{"compound": "As2Te5", "space_group": "C2/m", "method": "r²SCAN", "electronic density of states near the Fermi level (within about 0.4 eV) [states/eV per atom]": 0.131}
{"compound": "RhNi3", "space_group": "Pm-3m", "method": "PBEsol+SOC", "electronic density of states near the Fermi level (within about 0.2 eV) [states/eV per atom]": 1.740, "maximum local spin moment [Bohr magnetons]": 0.629, "max. abs. orbital moment on a single atom [Bohr magnetons]": 0.048}
{"compound": "pyrochlore Sc2Mn2O7", "experiment": "a = 9.597 Å (powder X-ray diffraction)", "method": "HSE06", "a [Å]": 9.552}
{"compound": "CoPt3CuNi3 intermetallic", "space_group": "C2", "method": "HSE06", "remark": "doubtful: it includes the strain energy of another functional's geometry", "mixing enthalpy with respect to Imm2 CoPt3Ni4 and Imm2 CoPt3Cu4 [meV atom⁻¹]": 4.683}
{"compound": "CdPbAsSb", "space_group": "Cm", "method": "PBEsol", "calculated band gap Eg [eV]": 0.00}
{"compound": "CdSn3Se4", "space_group": "R-3m", "system": "neutral Sn-on-Se antisite (next to 6 Sn), 32-atom cell", "method": "MGGAC", "calculated E_gap (HOMO-LUMO) [eV]": 0.000}
{"compound": "CrCo5", "space_group": "Amm2", "system": "(010) surface, 7.4 Å film", "method": "PBEsol", "remark": "doubtful: the cells may be in different spin or electronic states, so their differences needn't come from the stated change", "electronic density of states near the Fermi level (within about 0.2 eV) [states/eV per atom]": 1.299, "spin polarisation in the vicinity of the Fermi level [%]": -41.88, "maximum local spin moment [Bohr magnetons]": 2.789}
{"compound": "Mg2PdAu8 intermetallic", "space_group": "C2/m", "system": "(1 1 0)-oriented surface, 11.6 Å film", "method": "SevenNet-l3i5 (machine-learned potential)", "surface formation energy [J m-2]": 0.94}